How well do first-principles methods describe C23H16 (P-1)?

Volume: expt.: 9.84 Å³/atom (296 K, diffraction) | calculated: r2SCAN+rVV10 9.27 Å³/atom